Ta3Ni2Si (Fd-3m) by GGA-PBE => calculated lowest unoccupied minus highest occupied band energy on the Brillouin-zone sampling grid (can exceed the band gap, 0 if smaller than 0.1 eV) 0.00 eV
Cd4AsPCl2 (Pm), Pm order with 62% unlike pairs by HSEsol => calculated E_gap 1.52 eV
orthorhombic HfZrO4 (HZO) (Pmmn), +0.8% uniaxial strain parallel to [001] by GGA-PBE => V/N 11.5 Å³ per atom
rhombohedral Fe2O3 (iron(III) oxide) (R-3c), -3% biaxial (0001) strain at constant perpendicular cell length by rigid-ion Morse (force field) => strain energy per atom 31.09 meV per atom, average in-plane normal stress (+ tensile, − compressive) -18.61 GPa
rhombohedral In2Ga2AlP5 (R3m), P = 1 GPa by GGA-PBE => electron effective mass 0.09 mₑ
trigonal Ge5Si3 (P3m1), P = 0.5 GPa by TPSS => V/N 22.1 Å³ per atom
orthorhombic Mg14SnSb (Amm2), +1.2% equibiaxial strain in (001) by PET-MAD-S 1.6 (machine-learned potential) => strain energy per atom 1.390 meV per atom, average in-plane normal stress (+ tensile, − compressive) 0.803 GPa
orthorhombic PbZrO3 (PZO) (Amm2), -0.8% equibiaxial strain in (010) by GGA-PBEsol => V/N 14.3 Å³ per atom; vs measured: unstrained PbZrO3 (Amm2): volume 14.36 Å³/atom (diffraction)
Ba4MgZr5O15 (Cmmm) by r²SCAN => V/N 14.6 Å³ per atom
rhombohedral SrAl2SnO6 (R32) by AM05 (remark: doubtful) => harmonic mean of the directional hole effective masses 2.203 mₑ
CaI2 (calcium iodide), 2D sheet by PBE+D2 (remark: doubtful: it includes the strain energy of another functional's geometry) => E_f -1.91 eV per atom
LuGa3O6 (Cm) by GGA-PBE => E_f -2.28 eV per atom
hexagonal RbFe4SbO7 (P63mc) by r²SCAN => highest spin moment of any atom 3.650 Bohr magnetons
orthorhombic WMo (Cmmm), +1.6% equibiaxial strain in (100) by LDA => D(E) averaged from about 0.2 eV below to about 0.2 eV above EF 0.560 states/eV per atom, Fermi-surface average of vF 7.701 10⁵ m/s, average in-plane normal stress (+ tensile, − compressive) 8.889 GPa
cubic AuBiIn (F-43m) by r²SCAN (remark: doubtful: it includes the strain energy of another functional's geometry) => E_f -0.07 eV per atom
Ga3P2As (P3m1), at 6 GPa by GLLB-SC => calculated lowest direct band-gap energy E_dir 2.395 eV
cubic Ta (tantalum metal) (Fm-3m) by PW91 (remark: doubtful: the cell is unstable against strain in DFT) => elastic stiffness constant C11 119.7 GPa, elastic stiffness constant C12 241.6 GPa, elastic stiffness constant C44 55.74 GPa
cubic ScTi3N4 (Pm-3m) by r²SCAN => D(E) averaged from about 0.2 eV below to about 0.2 eV above EF 0.384 states/eV per atom
tetragonal CaSrZr2O6 (P4/mmm) by MACE-MPA-0 (machine-learned potential) => elastic stiffness constant C11 319.0 GPa, elastic stiffness constant C12 80.89 GPa, elastic stiffness constant C13 77.75 GPa, elastic stiffness constant C33 321.9 GPa, elastic stiffness constant C44 -5.98 GPa
In2GaB3N6 (Cm) by PET-MAD-S 1.6 (machine-learned potential) => V/N 9.6 Å³ per atom
orthorhombic Al2SeS (Pmn21), uniaxial strain ∥ [100]: +1.6%, transverse dimensions constant by HSE06@PBE => calculated E_gap 2.42 eV
trigonal In2AlN3 (P3m1), -1% equibiaxial strain in (10-10) by SevenNet-0+D3(BJ) (machine-learned potential) => strain energy per atom 2.194 meV per atom, average in-plane normal stress (+ tensile, − compressive) -2.556 GPa
monoclinic Ge2ZnO3 (C2/m) by PBEsol+D3(BJ) => harmonic mean of the directional hole effective masses 1.225 mₑ
monoclinic Al3B3N4Sb2 (Cm) by vdW-DF-C09 => V/N 13.9 Å³ per atom